First-principles data

zirconium diselenide in P-3m1, -3% uniaxial strain along [11-20] by DFT (LDA) → computed band-gap energy 0.00 eV [experiment: unstrained ZrSe2 (1T, P-3m1): band gap 1.2 eV]